ordered InP₀.₆₂₅As₀.₃₇₅ (Pm) was studied in PET-OMat-S (machine-learned potential), where its average volume per atom equals 27.6 Å³/atom.
Within PBEsol, Sc3AlN4 (P4/mmm) is found to have an average volume per atom of 10.5 Å³/atom.
PdS₂Te₂Zr (P2/m) (on the lattice of PtPdTe2S2) was studied in AM05, where its electronic density of states near the Fermi level (within about 0.2 eV) equals 0.291 states/eV per atom.
Within PET-OMAD-S (machine-learned potential), ordered Ta₀.₂₅Nb₀.₇₅P (C2) (+1% uniaxial strain along [100]) is found to have an average volume per atom of 15.6 Å³/atom.
Pt8GeSi7 (Pm) was studied in MACE-MPA-0 (machine-learned potential), where its formation energy equals -0.66 eV atom⁻¹.
Within r2SCAN, AgLi₃ (Fm3̄m) (+1.6% biaxial strain in the (001) plane) is found to have a calculated band gap of 0.00 eV.
Within PBEsol, AgLi₃Ni₃O₈ (R3̄m) (at 10 GPa) is found to have a unit-cell parameter a of 5.742 Å, a unit-cell edge length c of 13.43 Å, a mass density of 5.622 g/cm^3, an average nearest-neighbor distance ⟨d_NN⟩ of 1.924 Å, a minimum first-shell distance around Ag of 2.080 Å and a distance from silver to the furthest atom in its first coordination sphere of 2.080 Å.
Within SevenNet-0 (machine-learned potential), CuNaO₄Sc₂ (C2/m) is found to have a polycrystalline shear modulus in the Voigt-Reuss-Hill approximation of 34.21 GPa and an aggregate Young's modulus Y (VRH) of 89.27 GPa.
Zn2SeTe (P3m1) (at 4 GPa) was studied in PBEsol, where its unit-cell parameter a equals 4.046 Å, its unit-cell edge length c equals 6.671 Å, its mass density equals 5.923 g/cm^3, its average nearest-neighbor distance ⟨d_NN⟩ equals 2.442 Å, its minimum first-shell distance around Zn equals 2.394 Å and its distance from zinc to the furthest atom in its first coordination sphere equals 2.576 Å.
Within LDA, CaHf₂MgP₄ (P4/mmm) (remark: doubtful) is found to have an electronic density of states near the Fermi level (within about 0.2 eV) of 0.236 states/eV per atom.
Within SevenNet-l3i5 (machine-learned potential), Cd₃MgO₆Sn₂ (P3m1) is found to have an average volume per atom of 17.1 Å³/atom.
LaPd₂Sn (P4/mmm) was studied in PBE, where its average volume per atom equals 21.9 Å³/atom.
AlN₆Sc₅ (C2/m) was studied in SevenNet-0+D3(BJ) (machine-learned potential), where its minimum optical phonon frequency ω_min at the Γ point (imaginary modes negative) equals 152.6 cm-1.
MoReS2Se2 (Cm) (+1% biaxial strain in the (100) plane) was studied in PBE+D3(BJ), where its electronic density of states near the Fermi level (within about 0.2 eV) equals 0.442 states/eV per atom, its elastic strain energy equals 1.891 meV atom⁻¹ and its mean biaxial stress (tension positive) equals 1.743 GPa.
w-BN (P6₃mc) (+3% biaxial strain in the (0001) plane) was studied in PET-MAD-S 1.6 (machine-learned potential), where its average volume per atom equals 6.2 Å³/atom. When unstrained BN (F-43m) is measured, the volume is 5.91 Å³/atom (diffraction).
Within r2SCAN+D3(BJ)-ATM, Ge₃Hf₂N₈Zr (P1) (on the lattice of Hf2ZrSi3N8) (remark: doubtful) is found to have a m_h* (harmonic average over directions) of 2.088 m₀.
ordered MoSe₁.₅Te₀.₅ (P3m1) (-0.5% biaxial strain in the (0001) plane) was studied in PBE+D3(BJ), where its unit-cell parameter a equals 3.315 Å, its unit-cell edge length c equals 12.99 Å, its mass density equals 7.475 g/cm^3, its average nearest-neighbor distance ⟨d_NN⟩ equals 2.559 Å, its minimum first-shell distance around Se equals 2.524 Å and its distance from selenium to the furthest atom in its first coordination sphere equals 2.537 Å.
TiSi3C4 (P-4m2) was studied in GFN1-xTB (tight binding), where its m_h* (harmonic average over directions) equals 1.224 m₀, its polycrystalline shear modulus in the Voigt-Reuss-Hill approximation equals 85.69 GPa, its aggregate Young's modulus Y (VRH) equals 222.7 GPa, its elastic modulus C11 equals 362.7 GPa and its elastic modulus C12 equals 75.33 GPa.
As₃BGa₂ (P3m1) (at 1.5 GPa) was studied in r2SCAN, where its unit-cell parameter a equals 3.787 Å, its unit-cell edge length c equals 9.374 Å, its mass density equals 5.349 g/cm^3 and its average nearest-neighbor distance ⟨d_NN⟩ equals 2.252 Å.
Within PBE+D3(BJ), CuPt-ordered In2PAs (R3m) (-1% uniaxial strain along [0001]) is found to have a minimum optical phonon frequency ω_min at the Γ point (imaginary modes negative) of 42.00 cm-1.
L12 Fe₃Pt (Pm3̄m) (+2% biaxial strain in the (001) plane, other dimensions held) was studied in PBEsol, where its calculated band gap equals 0.00 eV.
Within PBEsol, GdMn2 (F-43m) (remark: not the ground state) is found to have a mass density of 9.704 g/cm^3, an average nearest-neighbor distance ⟨d_NN⟩ of 2.666 Å, a unit-cell parameter a of 7.151 Å and an average nearest-neighbor distance at the 6-coordinate Mn site of 2.528 Å.
Nb4AsP3 (C2) (+2.4% biaxial strain in the (001) plane, other dimensions held) was studied in BLYP, where its electronic density of states near the Fermi level (within about 0.2 eV) equals 0.232 states/eV per atom, its elastic strain energy equals 22.15 meV atom⁻¹ and its mean biaxial stress (tension positive) equals 7.930 GPa.
Ag₂AlCo (Fm3̄m) was studied in PBE, where its magnetic moment per atom equals 0.34 μ_B/atom.
Within r2SCAN, Cu (Fm-3m) is found to have a bulk modulus K of 161 GPa. Measurements on it find a bulk modulus of 140 GPa (293 K, soft).
Within PBE, Al₅CuPt₂ (Pm) (+3% biaxial strain in the (010) plane) is found to have an electronic density of states near the Fermi level (within about 0.2 eV) of 0.333 states/eV per atom.
Within PBE, HgLi₃ (Fm3̄m) is found to have an electronic density of states near the Fermi level (within about 0.2 eV) of 0.405 states/eV per atom and a mean Fermi velocity ⟨v_F⟩ of 8.057 10⁵ m/s.
Within PBE, KMgSb (P4/nmm) is found to have a m_h* (harmonic average over directions) of 0.536 m₀.
Within optB88-vdW, Ge₂MgO₅Sn (P3m1) is found to have an average volume per atom of 15.0 Å³/atom.
TlGaSeTe (R3m) was studied in LDA, where its polycrystalline shear modulus in the Voigt-Reuss-Hill approximation equals 17.23 GPa, its aggregate Young's modulus Y (VRH) equals 43.63 GPa, its elastic modulus C11 equals 70.18 GPa, its elastic modulus C12 equals 22.49 GPa, its elastic modulus C13 equals 16.44 GPa and its elastic modulus C33 equals 40.37 GPa.
Within LDA, ordered Sn₀.₅Ge₀.₅O₂ (Cmmm) (+3% uniaxial strain along [001]) is found to have an elastic strain energy of 9.323 meV atom⁻¹ and an axial stress under uniaxial loading (tensile positive) of 9.433 GPa.
Within rev-vdW-DF2, NbS₄Se₄W₃ (P6̄m2) (remark: doubtful: it includes the strain energy of another functional's geometry) is found to have a formation energy of -0.81 eV atom⁻¹.